tetragonal Sr$_{2}$TiPbO$_{6}$ [P4/mmm, No. 123] by DFT (PBEsol) → CBM effective mass 0.21 m_e
rhombohedral NiFe [R$\bar{3}$m, No. 166], uniaxial strain ∥ [0001]: -0.5% by DFT (PBEsol) → average strain perpendicular to the loading direction 0.107 %
orthorhombic Sn$_{2}$S$_{3}$Se [Ima2, No. 46], (001)-plane biaxial strain: -0.5% by DFT (PBE) → first-shell Sn bond distance (max.) 2.714 Å, strain perpendicular to the (001) plane 0.259 %
Zn5S4Se [R3m], -2.25% uniaxial strain along [11-20] by PET-OMAD-S (machine-learned potential) → E$_{strained}$ − E$_{unstrained}$ 2.889 meV/atom, applied uniaxial stress (σ > 0 for tension) -2.085 GPa
tetragonal Pb$_{2}$SeTe [P4mm, No. 99], uniaxial strain ∥ [001]: +1% by DFT (r2SCAN) → lattice parameter a 4.497 Å, c lattice constant 6.520 Å, ρ 7.820 g/cm^3, average nearest-neighbor distance ⟨d$_{NN}$⟩ 3.026 Å, shortest Te nearest-neighbour distance 3.143 Å, first-shell Te bond distance (max.) 3.377 Å
tetragonal Cu$_{2}$GaBiSe$_{4}$ [I$\bar{4}$, No. 82] by DFT (PBEsol) → computed E$_{g}$ (direct) 0.989 eV
BaAl2HfO6 [P4/mmm] by DFT (r2SCAN) → hole effective mass m$_{h}$* harmonically averaged over directions 2.015 m_e
monoclinic HfPtS$_{4}$ [P2/m, No. 10], (100)-plane biaxial strain: -1.5% by rev-vdW-DF2 → hole effective mass m$_{h}$* harmonically averaged over directions 0.653 m_e
Ti3NiSi8 [Pm-3m], on the lattice of Co3NiSi8 by DFT (PBEsol) → D(E) averaged from about 0.4 eV below to about 0.4 eV above E$_{F}$ 0.573 states/eV per atom
ideal beta-cristobalite GeO2 [Fd-3m], on the lattice of TiO2 by DFT (PBEsol) (remark: without LO-TO splitting) → ω$_{max}$(Γ) 830 cm^-1 [measured: unstrained GeO2 (rutile-type, P42/mnm): highest zone-centre phonon 873 cm⁻¹ (300 K, micro-Raman spectroscopy)]
3R-MoSSe [R3m], +2% uniaxial strain along [11-20] by DFT (r2SCAN) → computed E$_{g}$ (direct) 1.675 eV
hexagonal Ta$_{3}$Mn$_{3}$Sn$_{2}$ [P$\bar{6}$m2, No. 187] by AM05 → D(E) averaged from about 0.2 eV below to about 0.2 eV above E$_{F}$ 0.848 states/eV per atom, spin polarization ratio near the Fermi energy -15.69 %, highest spin moment of any atom 1.808 Bohr magnetons